{"formula": "FeB (iron monoboride)", "sg": "P-6m2", "xc": "DFT (r2SCAN)", "density [g/cm³]": 6.902, "mean distance to the nearest neighbour [Å]": 2.024, "lattice constant a [Å]": 2.632, "lattice constant c [Å]": 2.673, "mean distance from the Fe site to its 6 nearest neighbours [Å]": 2.024, "measured": "FeB (orthorhombic, Pnma): density = 6.7 g/cm³"}
{"formula": "Zn2HgSe3", "sg": "Imm2", "xc": "PET-OMAD-S+D3(BJ) (machine-learned potential)", "formation energy [eV per atom]": -0.44}
{"formula": "Ca2La2AlGa3Si4", "sg": "Cm", "xc": "DFT (PBEsol)", "formation energy [eV per atom]": -0.58}
{"formula": "TeO2", "sg": "Pmc21", "xc": "r²SCAN+D3(BJ)", "lowest optical phonon at the zone centre (negative if imaginary) [cm⁻¹]": -39.19}
{"formula": "spinel cadmium aluminum oxide", "case": "sheared by +1.5% between the [110] and [001] axes", "xc": "GW (G₀W₀@HSE06)", "calculated band gap [eV]": 5.28}
{"formula": "Pd3Nb2", "sg": "Immm", "case": "+1.5% uniaxial deformation along [010]", "xc": "r²SCAN+SOC", "density of states within about 0.2 eV of the Fermi level [states/eV per atom]": 0.696, "energy relative to the unstrained cell [meV/atom]": 1.820, "uniaxial stress, positive in tension [GPa]": 2.392}
{"formula": "GaLaSe2", "sg": "P2_1", "case": "+1% (001) biaxial strain", "xc": "MACE-MPA-0 (machine-learned potential)", "volume [Å³ per atom]": 25.9}
{"formula": "TiZr3S8", "sg": "R-3m", "xc": "PET-OMAD-S (machine-learned potential)", "formation energy [eV per atom]": -1.51}
{"formula": "Sr3SSe2", "sg": "P-3m1", "xc": "DFT (r2SCAN)", "lowest optical phonon at the zone centre (negative if imaginary) [cm⁻¹]": 79.66, "mean electronic relative permittivity": 4.558, "long-wavelength refractive index (mean over directions)": 2.135, "birefringence (extraordinary less ordinary index)": -0.003}
{"formula": "delafossite copper(I) ferrite", "sg": "R-3m", "xc": "HISS", "calculated band gap [eV]": 2.33, "measured": "band gap = 1.15 eV (optical)"}
{"formula": "GaPd6Y", "sg": "P4/mmm", "xc": "DFT (PBEsol)", "lowest optical phonon at the zone centre (negative if imaginary) [cm⁻¹]": 95.79, "resistivity from phonons at 300 K (in the basal plane) [μΩ cm]": 26.20, "resistivity from phonons at 300 K (along c) [μΩ cm]": 25.08, "electron-phonon coupling constant λ": 0.323, "electrons' mean free path at 300 K [nm]": 9.287}
{"formula": "ZnV2O6 (zinc metavanadate)", "sg": "Amm2", "case": "+2% (001) biaxial strain", "xc": "DFT (r2SCAN)", "lattice constant a [Å]": 5.247, "lattice constant b [Å]": 5.487, "lattice constant c [Å]": 9.451, "density [g/cm³]": 3.213, "mean distance to the nearest neighbour [Å]": 1.749, "shortest distance from V to its first shell of neighbours [Å]": 1.567, "measured": "unstrained ZnV2O6 (C2): density = 4350 kg/m³"}